When In2Te3 (F-43m) is measured, the volume is 35.18 Å³/atom (diffraction).
Q: What does r2SCAN+D4 give for In2Te3 (Imm2)?
A: The volume is 36.5 Å³/atom.

As measured, AlTi4N3 (P63/mmc) has a highest zone-centre phonon of 596 cm⁻¹ (highest Raman-active mode, E1g, Raman spectroscopy).
Task: estimate the LAK result for AlTi4N3 (P63/mmc) (remark: without LO-TO splitting).
Answer: top optical phonon 602 cm-1

Task: estimate the vdW-DF-cx result for cubic perovskite MnTlCl3 (Pm-3m).
Answer: elastic constant C33 67.5 GPa, elastic constant C44 17.9 GPa and elastic constant C66 17.9 GPa

As measured, Tl (P63/mmc) has a = 3.457 Å (α, hP2).
Task: estimate the optB86b-vdW result for α-Tl.
Answer: lattice constant a 3.512 Å and lattice constant c 5.558 Å